Computed values

ScInAl2Se6 [R3, #146] / DFT (PBEsol) / hole eff. mass (directional harmonic avg.): 0.782 m_e / Voigt–Reuss–Hill shear modulus: 30.35 GPa / Hill Young's modulus EH: 79.96 GPa / C11: 115.9 GPa / C12: 55.54 GPa
β-Si3N4 [P63/m, #176], (11-20) biaxial strain, ε = +1.5% / GFN1-xTB (tight binding) / hole eff. mass (directional harmonic avg.): 1.695 m_e / elastic strain energy: 5.404 meV atom⁻¹ / mean in-plane stress σ∥ (positive = tensile): 5.029 GPa
Ge4SSe7 [C2, #5], (010) biaxial strain, ε = +0.5% / PBE+D3(BJ) / hole eff. mass (directional harmonic avg.): 0.504 m_e
CdMnTi2O6 [R3, #146] / DFT-LDA (remark: doubtful) / hole eff. mass (directional harmonic avg.): 2.505 m_e
InAl3P4 [P3m1, #156], (11-20) biaxial strain, ε = +1% / DFT (PBEsol) / hole eff. mass (directional harmonic avg.): 0.345 m_e
HgBrI [P-4m2, #115] / RPBE+D3 / hole eff. mass (directional harmonic avg.): 0.563 m_e
Ge5Si3 [Cm, #8] / DFT (PBEsol) / hole eff. mass (directional harmonic avg.): 0.114 m_e
W3MoSe8 [Imm2], -3% biaxial strain in the (010) plane / GFN1-xTB (tight binding) / hole eff. mass (directional harmonic avg.): 1.193 m_e
In3GaSe2S2 [P3m1] / DFT-LDA / hole eff. mass (directional harmonic avg.): 0.169 m_e
MgZn2Se3 [Imm2, #44], +4.5% uniaxial strain parallel to [001] / DFT (PBEsol) / hole eff. mass (directional harmonic avg.): 0.293 m_e / elastic strain energy: 6.157 meV atom⁻¹ / σ (uniaxial, tension positive): 2.011 GPa
Li2Si2O5 [Ccc2, #37], (001) biaxial strain, ε = +1% / DFT (PBEsol) (remark: doubtful) / hole eff. mass (directional harmonic avg.): 3.863 m_e
γ-Li3PO4 / mBJ (remark: doubtful) / hole eff. mass (directional harmonic avg.): 5.309 m_e
Zn2SeTe [Pm, #6], (001) biaxial strain, ε = -0.75% / DFT (PBE) / hole eff. mass (directional harmonic avg.): 0.225 m_e
InGaSe2, two-dimensional (2D) nanosheet, -1.5% in-plane biaxial strain / rev-vdW-DF2 / hole eff. mass (directional harmonic avg.): 0.321 m_e
Cd2ZnS3 [I-4m2, #119] / r2SCAN meta-GGA / hole eff. mass (directional harmonic avg.): 0.374 m_e
Ba2ZrSnO6 [P4/mmm, #123] / DFT (PBEsol) (remark: doubtful) / hole eff. mass (directional harmonic avg.): 1.336 m_e
KLaHf2O6 [Pmm2, #25] / r2SCAN meta-GGA (remark: doubtful) / hole eff. mass (directional harmonic avg.): 2.056 m_e
Li6NbAsO8 [P2, #3], +1% uniaxial strain parallel to [010] / DFT (PBEsol) (remark: doubtful) / hole eff. mass (directional harmonic avg.): 1.880 m_e
MgCd2Zn2Te5 [Imm2, #44], (001) biaxial strain, ε = +1% / DFT (PBEsol) / hole eff. mass (directional harmonic avg.): 0.213 m_e / elastic strain energy: 0.820 meV atom⁻¹ / mean in-plane stress σ∥ (positive = tensile): 0.458 GPa
Cd5PbS6 [Cm, #8] / PBE+D3 (remark: doubtful) / hole eff. mass (directional harmonic avg.): 1.510 m_e
NaPS3 [C2/m, #12] / rev-vdW-DF2 (remark: doubtful) / hole eff. mass (directional harmonic avg.): 1.380 m_e
In3Ga2Al2P7 [R3m, #160], (10-10) biaxial strain, ε = -1.2% / DFT-LDA / hole eff. mass (directional harmonic avg.): 0.236 m_e / elastic strain energy: 3.198 meV atom⁻¹ / mean in-plane stress σ∥ (positive = tensile): -1.922 GPa
AlNbO4 [Pbcn], +2.4% biaxial strain in the (001) plane / DFT-LDA / hole eff. mass (directional harmonic avg.): 1.430 m_e
Al2PSb [R3m, #160], under +2.4% shear between [1-100] and [11-20] / DFT (PBE) (remark: doubtful: the gap is so narrow that the bands may be inverted) / hole eff. mass (directional harmonic avg.): 0.220 m_e
BaCaHf2O6 [P4/mmm, #123], in the BaSrHf2O6 lattice / LAK (remark: doubtful) / hole eff. mass (directional harmonic avg.): 1.323 m_e
LaY2LuO6 [Pm] / r2SCAN meta-GGA (remark: doubtful) / hole eff. mass (directional harmonic avg.): 1.182 m_e
MgSnSe2 [P4/nmm, #129] / r2SCAN+rVV10 / hole eff. mass (directional harmonic avg.): 0.858 m_e
3R-MoS2 [R3m, #160], (0001) biaxial strain, ε = -0.5% / DFT (PBEsol) / hole eff. mass (directional harmonic avg.): 0.674 m_e; vs experimental value: unstrained MoS2 (2H, P63/mmc): hole mass 0.8 m_e (in the basal plane, 20 K, ARPES)
Ba2SnTiO6 [Fm-3m, #225] / DFT (PBE) (remark: doubtful) / hole eff. mass (directional harmonic avg.): 1.110 m_e
SnSSe [C2/m, #12], +1% uniaxial strain parallel to [010] / PBE+D3(BJ) (remark: doubtful) / hole eff. mass (directional harmonic avg.): 0.739 m_e
W3MoO12 [Cm, #8], +1.2% uniaxial strain parallel to [100] / DFT (PBEsol) (remark: doubtful) / hole eff. mass (directional harmonic avg.): 1.765 m_e
SiGe2N4 [P21/m, #11], ε_biax = +3% in the (010) plane, all other strains zero / DFT-LDA (remark: doubtful) / hole eff. mass (directional harmonic avg.): 6.454 m_e